With HSE06, we obtain for AlLi3P2 [No. 72] a calculated band gap of 2.1 eV. When AlLi3P2 (Cmce) is measured, the band gap is 2.45 eV (powder, UV-Vis reflectance).
With r2SCAN, we obtain for La2CuSbS5 [Ima2] a calculated band gap of 1.8 eV. Measurements on it find a band gap of 2.06 eV.
With HSE06, we obtain for orthorhombic strontium stannate [No. 62] a calculated band gap of 3.5 eV. When it is measured, the band gap is 4.1 eV.
With r2SCAN, we obtain for Cl6ReRu [No. 162] a calculated band gap of 0.6 eV.
With r2SCAN, we obtain for Ba2LuO6Pa [No. 148] a calculated band gap of 3.6 eV.
With HSE06, we obtain for PdSSe [No. 156] a calculated band gap of 0.0 eV. When PdSSe (alloy, Pbca) is measured, the band gap is 0.65 eV.
With HSE06, we obtain for BiF7Ga2O [No. 44] a calculated band gap of 6.0 eV.
Calculations on LaBi2O4Cl [P4/mmm] with r2SCANh yield a calculated band gap of 2.3 eV. Experimentally, LaBi2O4Cl (P21/c) has a band gap of 2.79 eV (powder, optical absorption edge).